DFT results

r²SCAN+rVV10 run on HfSn2PtS8 (P3m1, No. 156) finished: volume = 21.9 Å³/atom
DFT (PBEsol) run on Os2Ir (C2/m, No. 12), constrained to the Fe2Ir lattice (remark: doubtful: a control may not isolate what it is meant to, or may not be quite as described) finished: density of states N(E) averaged over approximately EF ± 0.2 eV = 0.693 states/eV per atom
r2SCAN meta-GGA run on Li2HfF6 (lithium hexafluorohafnate) (P-31m, No. 162), at 6 GPa (remark: without LO-TO splitting) finished: highest phonon wavenumber at q = 0 (without LO–TO splitting) = 621 cm^-1
LMBJ run on BaCaCdSb2 (Cmc21, No. 36) finished: theoretical smallest direct gap = 0.943 eV
WC run on NbMoN2 (P-3m1) finished: density of states N(E) averaged over approximately EF ± 0.2 eV = 0.407 states/eV per atom, mean Fermi speed = 5.938 10⁵ m/s
HSE06+D3 run on C10H14MgN4O8 (P-1, No. 2), at 3 GPa finished: a-axis length = 5.019 angstrom, unit-cell edge length b = 6.757 angstrom, c = 9.465 angstrom, volumetric mass density = 1.871 g/cm³, average nearest-neighbour interatomic distance = 1.139 angstrom, shortest center-to-vertex distance in the N coordination polyhedron = 1.308 angstrom
DFT (PBEsol) run on MnSbS2Br (C2/m, No. 12), ε_biax = -1% in the (001) plane finished: largest on-site spin moment = 4.309 μ_B, E_strain = 1.408 meV atom⁻¹, average in-plane normal stress (+ tensile, − compressive) = -0.983 GPa
PET-OMAD-S (machine-learned potential) run on MgCd8 (I4/mmm) finished: volume = 20.7 Å³/atom
LAK run on ZrSiO4 (zirconium orthosilicate) (R-3m, No. 166) finished: volume = 9.6 Å³/atom [experiment: ZrSiO4 (I41/amd): volume = 10.94 Å³/atom (diffraction)]
r2SCAN meta-GGA run on In3PAs2 (Cm, No. 8) finished: volume = 27.5 Å³/atom
r2SCAN meta-GGA run on CdAg3 (Pm-3m) finished: formation enthalpy = -0.05 eV per atom
DFT-LDA run on KLaAs (Imm2) finished: density of states N(E) averaged over approximately EF ± 0.2 eV = 0.619 states/eV per atom